Simulation summary

Crystal, Space group, Case, Theory, Volume [Å³/atom], experiment
Mg3As2 (magnesium arsenide), Pn-3m, -, r2SCAN+D3(BJ), 23, volume = 22.70 Å³/atom (diffraction)
Ni2Ge3, P-3m1, -, revPBE, 16, -
B2AsSb, P-4m2, +1% (001) biaxial strain, MACE-MPA-0+D3(BJ) (machine-learned potential), 16, -
CdZnO2, P3m1, -, PET-OMat-S (machine-learned potential), 15, -
HfTiO4 (hafnium titanate), Cm, +2% (010) biaxial strain, PBE, 14, -
In4P2AsSb, Pm, -0.75% uniaxial strain along [001], PBEsol, 28, -
Cd2SeTe, P3m1, -, MACE-MPA-0 (machine-learned potential), 34, -
Pb2TeS, Fmmm, external pressure of 4 GPa, PBEsol, 25, -
HfZrO4 (HZO), P-4m2, +2.4% (100) biaxial strain, PET-MAD-S 1.6 (machine-learned potential), 12, -
SiS2 (silicon disulfide), P3121, -, PBE, 22, SiS2 (I-42d): volume = 21.34 Å³/atom (diffraction)
HfTi3Si8, Amm2, -, optB88-vdW, 15, -
TlNb4O5F, P4/mmm, -, r²SCAN, 13, -